MEAM (force field) predicts that C (Fd-3m) (-2% biaxial strain in the (001) plane) has a volume of 5.5 Å³ per atom. Measurements on unstrained C (Fd-3m) find a volume of 5.67 Å³/atom (diffraction).